DFT results

compound & space group & case & method & remark & result & experiment \\
\hline
LaBiFe2O6 & R3 & Co_{Fe} (site 1 of 2), 1/6 substitution & HSE06 & - & calculated widest DOS gap near the Fermi level E_F 2.207 eV; calculated HOMO-LUMO gap 2.207 eV; M_tot per cell 1 μB; largest local magnetic moment (spin contribution) 4.129 μB & undoped LaBiFe2O6 (orthorhombic perovskite, Pnma): band gap 2.17 eV (ceramic, UV-Vis-NIR diffuse reflectance) \\
In2Al2AsSb3 & Pm & Al_{In}⁰ (site 4 of 4), simulation box of 32 atoms & HSE06 & - & calculated widest DOS gap near the Fermi level E_F 1.033 eV; calculated HOMO-LUMO gap 1.033 eV & - \\
WMoSSe3 & P3m1 & - & GFN1-xTB (tight binding) & - & calculated widest DOS gap near the Fermi level E_F 0.856 eV; calculated HOMO-LUMO gap 0.856 eV & - \\
Ge2SiN4 & Cc & Si_{Ge}⁰ (site 2 of 2), simulation box of 28 atoms & r2SCAN+rVV10 & - & calculated widest DOS gap near the Fermi level E_F 3.067 eV; calculated HOMO-LUMO gap 3.067 eV & - \\
ordered Sn0.25Si0.75C & P3m1 & ε_biaxial = -1.5%, strain plane (0001) in the ordered-cell basis & PBE0@PBE & - & calculated widest DOS gap near the Fermi level E_F 2.376 eV; calculated HOMO-LUMO gap 2.376 eV & - \\
ordered In0.5Al0.5As & R3m & Pb_{In}, -1.2% biaxial strain in the (0001) plane (cubic {111}), 1 in 7 substituted & PBEsol & - & calculated widest DOS gap near the Fermi level E_F 0.207 eV; calculated HOMO-LUMO gap 0.000 eV & - \\
CdZnSeTe & R3m & Al_{Zn}, x_Al = 25% & HSE06 & - & calculated widest DOS gap near the Fermi level E_F 0.433 eV; calculated HOMO-LUMO gap 0.000 eV & - \\
Mg2SSe & R3m & - & HSE06@PBE & - & calculated widest DOS gap near the Fermi level E_F 3.700 eV; calculated HOMO-LUMO gap 3.700 eV & - \\
SiC & I-4m2 & Bi substituting for Si, under +0.5% of biaxial strain in the (001) plane, 1 in 16 & GFN1-xTB (tight binding) & - & calculated widest DOS gap near the Fermi level E_F 1.902 eV; calculated HOMO-LUMO gap 0.000 eV & undoped SiC (α, P63mc): band gap 3.03 eV (0 K, indirect) \\
GaAl6P7 & Cm & V_{P}⁰ (site 3 of 7), simulation box of 42 atoms & HSE06 & - & calculated widest DOS gap near the Fermi level E_F 0.818 eV; calculated HOMO-LUMO gap 0.000 eV & - \\
zinc metasilicate & Imm2 & N_{O} (site 4 of 4), x_N = 8.33% & PBEsol0 & doubtful & calculated widest DOS gap near the Fermi level E_F 2.892 eV & - \\
RbBe2BO3F2 & R32 & - & HSE06@PBE & - & calculated widest DOS gap near the Fermi level E_F 7.929 eV; calculated HOMO-LUMO gap 7.929 eV & optical gap 8.18 eV (UV absorption edge) \\
delafossite copper indium oxide & - & O_{i}⁰, simulation box of 28 atoms & PBE+D4 & doubtful & calculated widest DOS gap near the Fermi level E_F 0.251 eV & - \\
Mg2HgSeTe2 & I-4m2 & Bi_{Hg}, 1/5 substitution & mBJ & - & calculated widest DOS gap near the Fermi level E_F 1.677 eV; calculated HOMO-LUMO gap 0.000 eV & - \\
wurtzite BeTe & P63mc & Bi substituting for Te, 5.56% Bi & RPBE & - & calculated widest DOS gap near the Fermi level E_F 2.525 eV; calculated HOMO-LUMO gap 0.000 eV & undoped BeTe (F-43m): band gap 2.8 eV (indirect) \\
corundum-type gallium sesquioxide & - & O_{i}⁰, simulation box of 40 atoms & PBE0@PBE & - & calculated widest DOS gap near the Fermi level E_F 4.632 eV; calculated HOMO-LUMO gap 4.632 eV & undoped Ga2O3 (α, corundum, R-3c): band gap 5.1 eV \\
YBi2O4Br & P4/mmm & I_{Br}, 1/4 substitution & HSE06 & - & calculated widest DOS gap near the Fermi level E_F 2.216 eV; calculated HOMO-LUMO gap 2.216 eV & - \\
ordered Cs0.25Rb0.75H & Pm-3m & - & WC & - & calculated widest DOS gap near the Fermi level E_F 2.303 eV; calculated HOMO-LUMO gap 2.303 eV & - \\
SrMn2O4 & C2/c & neutral O vacancy (site 2 of 2), 28-atom cell & HSEsol & - & calculated widest DOS gap near the Fermi level E_F 2.025 eV; calculated HOMO-LUMO gap 2.025 eV; M_tot per cell 0.000 μB; largest local magnetic moment (spin contribution) 3.624 μB & - \\
Pb2ZnO3 & P4mm & Al_{Zn} (site 1 of 2), 1/4 substitution & r2SCAN & doubtful & calculated widest DOS gap near the Fermi level E_F 0.730 eV & - \\
PbHg2Zn3Se6 & Cm & As substituting for Se (site 6 of 6), 8.33% As & revPBE & - & calculated widest DOS gap near the Fermi level E_F 1.112 eV; calculated HOMO-LUMO gap 0.000 eV & - \\
hafnium(IV) silicate & F-43m & - & PBE0 & - & calculated widest DOS gap near the Fermi level E_F 7.063 eV; calculated HOMO-LUMO gap 7.063 eV & HfSiO4 (amorphous): band gap 6.0 eV \\
HfZrSi2O8 & I-4m2 & V_{Si}⁰ (site 2 of 2), simulation box of 36 atoms & PBE & - & calculated widest DOS gap near the Fermi level E_F 3.735 eV; calculated HOMO-LUMO gap 0.000 eV & - \\
rock-salt rubidium hydride & - & V_{H}⁰, simulation box of 32 atoms & HSE06@PBE & - & calculated widest DOS gap near the Fermi level E_F 2.614 eV; calculated HOMO-LUMO gap 0.959 eV; M_tot per cell 1 μB; largest local magnetic moment (spin contribution) 0.015 μB & undoped RbH (Fm-3m): band gap 4.91 eV (powder, optical transmission) \\